First-principles data

Formula  Symmetry  Case  Functional  Shear elastic modulus [GPa]  Young's modulus [GPa]  lab value
NiSi3P4  I-42m  -  PBE  61  154  -
half-Heusler LiMgN  -  -  r²SCAN  91.5  214  -
cubic IrPSe  P2_13  -  r²SCAN  125  306  -
rhombohedral KNO3  R3m  -  r²SCAN+rVV10  10  25  KNO3 (Pnma): shear modulus = 7.17 GPa, Young's modulus = 18.9 GPa
orthorhombic TiCr2H6  Immm  non-spin-polarized  r²SCAN  91  234  -
hexagonal ZrNiGa  P-62m  -  r²SCAN  83.8  213  -
LiF  Amm2  -  r²SCAN+rVV10  24  57  LiF (Fm-3m): shear modulus = 49.1 GPa (298 K, ultrasonic pulse superposition), Young's modulus = 110 GPa
rhombohedral Ta7Os2Sn  R-3m  -  r²SCAN  101  266  -
BaAg2SnS4  I222  -  r²SCAN+rVV10  18  46  -
triclinic Li5Nd4LuSe2S8  P1  -  r²SCAN  16  43  -
YNi2  Fd-3m  -  r²SCAN  51  134  -
LuMgAu2  Fm-3m  -  r²SCAN  28  76  -